DFT results

Within DFT-PBE, Cl2Cu3NbP2 in Fmm2 (under an applied pressure of 3 GPa) is found to have a mean atomic volume of 19 A^3/atom.
Within DFT-r2SCAN, NiAuSn8 in C222 (+3% uniaxial strain along [001]) is found to have a density of states within about 0.2 eV of the Fermi energy of 0.398 states/eV per atom.
Within PBE+D3(BJ), GaS in P-6m2 (+3% (0001) biaxial strain) is found to have a lowest optical phonon frequency at Γ (imaginary shown as negative) of 23.93 cm-1.
HfPd4AuZn2 in R-3m was studied in PET-MAD-S 1.6 (machine-learned potential), where its lowest optical phonon frequency at Γ (imaginary shown as negative) equals 43.21 cm-1.
Within HSE06@PBE, Cd4SeTe3 in Pmm2 (under biaxial strain of -4.5% in the (100) plane, other dimensions fixed) is found to have a computed minimum direct band gap of 1.369 eV.
Within HSE06@PBE, F4PbSn in C2221 is found to have a computed minimum direct band gap of 4.125 eV. As measured, F4PbSn (fluorite, Fm-3m) has a band gap of 3.5 eV (quenched to room temperature).
LaNi3Pb2 in P6/mmm (same cell size and shape as LaRu3Pb2) was studied in DFT-PBE, where its mean distance to the closest neighbouring atom equals 2.849 Å and its avg. NN distance at the Ni site (8 neighbors) equals 2.841 Å.
Co2IrTa in P4/mmm (under an applied pressure of 5 GPa) was studied in DFT-PBEsol, where its relative volume variation equals -1.605 %.
Within DFT-PBE, Sr2MgWO6 in Fm-3m is found to have a calculated density of 6.251 g cm⁻³, a mean distance to the closest neighbouring atom of 2.122 Å, a lattice parameter a of 7.986 Å and an avg. NN distance at the W site (6 neighbors) of 1.929 Å.
Within DFT-PBEsol, CoMoSi in F-43m is found to have a net magnetization of 0.2 μ_B/atom.
GeHf2O8Zr in R3m was studied in DFT-PBE, where its mean atomic volume equals 11 A^3/atom.
Within PBE+D3(BJ), ceria (CeO2) (uniaxial strain ε = -1% along [110]) is found to have a mean atomic volume of 13 A^3/atom. Measurements on unstrained CeO2 (Fm-3m) find a volume of 13.20 Å³/atom (diffraction).
Within PET-OMat-S+D3(BJ) (machine-learned potential), S3SeSn2 in P3m1 (under biaxial strain of +2% in the (0001) plane, other dimensions fixed) is found to have an E(ε) − E(0) of 8.138 meV per atom and a ⟨σ∥⟩ (tension positive) of 2.671 GPa.
NiPTm in F-43m was studied in DFT-PBEsol, where its formation energy equals -0.8 eV/atom.
CdMg3O4 in Pm-3m was studied in WC, where its mean atomic volume equals 11 A^3/atom.
V4CrN5 in I4/m (on the lattice of Ti4CrN5) was studied in DFT (LDA), where its net magnetization equals 0.2 μ_B/atom.